DFT results

## Co(SCN)₂ (cobalt thiocyanate) (space group C2/m)
r2SCAN+U results
bulk modulus: 19 GPa

## Bi₃La₅ (space group P6₃/mcm)
GGA-PBEsol results
volume per atom: 33.0 Å3/atom

## Al₂InN₃(10-10) surface (space group P6₃mc)
band alignment in G0W0 (on r2SCAN's bands) results
G0W0 ionization potential of the most stable surface: 6.14 eV
electron affinity from one-shot GW: 3.34 eV

## ThRhIn (space group P-62m)
r²SCAN results
E_form: -0.86 eV atom⁻¹

## Sr3Ga2O6 (space group P21/c)
r²SCAN results
density: 4.63 g cm⁻³
decomposition energy ΔEd (compound minus competing phases): 79 meV per atom
E_coh: 5.14 eV atom⁻¹

## spinel cobalt chromite(310) surface
r2SCAN+rVV10 results
remark: from the mean of two faces 0.7 eV apart
ionization potential (semilocal DFT): 4.85 eV
χ (semilocal DFT): 3.21 eV

## Mg2(BO3)F (space group Pnma)
r²SCAN results
elongation of the equilibrium morphology: 1.27
flatness of the equilibrium crystal shape: 1.429
percentage of total facet area from the dominant form in the equilibrium morphology: 60 %
mean specific surface energy of the Wulff polyhedron: 1.00 J/m²
formation energy of a 5 nm nanoparticle: -3.015 eV atom⁻¹
Wulff shape sphericity Ψ: 0.84

## Nb₈PtSe₂₀ (space group C2/m)
r2SCAN+rVV10 results
energy of exfoliation: 21.9 meV/Å^2
non-dispersion part of the exfoliation energy: 4.23 meV/Å^2

## NiHg₈Mg₇O₁₆ (space group C2/m)
r2SCANh results
E_form: -1.58 eV atom⁻¹

## PtTiSi (space group Pnma), boron interstitial
r²SCAN results
single-atom boron binding energy in the host: -1.41 eV
volume change on inserting one B atom: 7.0 Å^3
change in total cell magnetisation on addition of one boron atom: 0.00 Bohr magnetons

## NiMn₃Zr₂(10-17) surface (space group R-3m)
r²SCAN results
work function: 3.61 eV

## HgWO4 (space group C2/c)
HSE results
calculated direct band gap: 4.22 eV
density: 8.86 g cm⁻³
decomposition energy ΔEd (compound minus competing phases): 9 meV per atom
measured: density = 9.212 g/cm³ (monoclinic)

## Ti4C3N (space group Pm-3m), interstitial Cl
r²SCAN results
change in total cell magnetisation on addition of one chlorine atom: 0.00 Bohr magnetons

## Ga₅Rh₂(11-1) surface (space group C2/c)
r²SCAN results
work function: 4.19 eV

## Sn₂Sr₃O₇ (space group Cmcm)
r²SCAN results
density: 5.97 g cm⁻³
decomposition energy ΔEd (compound minus competing phases): 1 meV per atom
E_coh: 5.22 eV atom⁻¹

## Bi2OS2 (space group P4/nmm)
HSE results
calculated Eg: 1.30 eV
measured: optical gap = 0.99 eV (from a Tauc plot that assumes a direct transition, at an unstated temperature, by diffuse reflectance, on a powder)

## In₃LaS₆ (space group P2₁/m)
HSE results
net magnetic moment μ: 0.00 μB/atom

## Ir₅Mo (space group Cmmm)
r²SCAN results
E_form: -0.22 eV atom⁻¹

## Cd₂MgTe₂S (space group Cmc2₁)
HSE results
calculated direct band gap: 2.31 eV
calculated band-gap energy (incl. SOC): 2.11 eV

## YZrZn17 (space group R3m)
r²SCAN results
shear elastic modulus: 67 GPa
E: 166 GPa

## K₂Zn(NH₂)₄ (potassium tetraamidozincate) (space group P2₁/c)
r²SCAN results
E_form: -0.41 eV atom⁻¹

## Nb₃Gd₁₂AsO₂₈ (space group C2/m)
r²SCAN results
calculated Eg: 3.33 eV

## tetragonal CoLa₂O₄ (space group I4/mmm)
r²SCAN results
E_form: -2.94 eV atom⁻¹

## MgAl2S4 (space group Pnma)
r2SCAN+rVV10 results
E_form: -1.42 eV atom⁻¹